Simulation summary

PET-OMat-S (machine-learned potential) gives tetragonal Mg₄Zn₃O₇ (space group No. 139) (biaxially strained by -1.5% in the (001) plane) a volume of 10 Å³/atom.
PET-MAD-S 1.6 (machine-learned potential) gives Tl2HfBr6 (space group C2/m) a volume of 33 Å³/atom.
PBEsol gives rhombohedral Y₆WO₁₂ (space group No. 148) (uniaxially strained by -1.2% along [0001]) a volume of 13 Å³/atom. When unstrained Y6WO12 (R-3) is measured, the volume is 13.45 Å³/atom (diffraction).
optB88-vdW gives orthorhombic YSeI (space group No. 59) (biaxially strained by -1% in the (001) plane) a volume of 35 Å³/atom.
r2SCAN-L gives Ti4Fe (space group I4/m) (at 6 GPa) a volume of 15 Å³/atom.
r2SCAN+D3(BJ) predicts that monoclinic Al₄Se₃S (space group No. 8) has a volume of 24 Å³/atom.
LDA gives trigonal BiSBr (space group No. 156) a volume of 28 Å³/atom. When BiSBr (Pnma) is measured, the volume is 26.00 Å³/atom (diffraction).
vdW-DF2 gives rhombohedral CB₄Cl₆O (space group No. 160) (under an applied pressure of 1.5 GPa) a volume of 20 Å³/atom. Experimentally, CB4Cl6O (R3m) at ambient pressure has a volume of 22.69 Å³/atom (292 K, diffraction).
r2SCAN+D3(BJ)-ATM gives tetragonal YIn₄N₅ (space group No. 119) a volume of 16 Å³/atom.
r2SCAN-L gives Ni3S2 (space group R32) a volume of 13 Å³/atom. Experiment gives Ni3S2 (R32) a volume of 13.50 Å³/atom (diffraction).
r2SCAN+D4 gives zinc-blende BP (space group No. 216) a volume of 12 Å³/atom. Experiment gives BP (F-43m) a volume of 11.77 Å³/atom (diffraction).
rigid-ion Morse (force field) predicts that cubic CaSiO₃ perovskite (space group No. 221) has a volume of 10 Å³/atom. Measurements on CaSiO3 (P-1) find a volume of 12.18 Å³/atom (diffraction).
PBEsol+D3 predicts that monoclinic Mg₂HgTe₃ (space group No. 9) has a volume of 33 Å³/atom.
rVV10 gives trigonal MoPtS₃Te (space group No. 156) a volume of 21 Å³/atom.
r2SCAN+rVV10 predicts that VFe4AlSi2 (space group R-3m) (-1.5% biaxial strain in the (10-10) plane) has a volume of 10 Å³/atom.
PET-MAD-S 1.6 (machine-learned potential) gives orthorhombic CsZnI₃ (space group No. 36) (under an applied pressure of 3 GPa) a volume of 36 Å³/atom.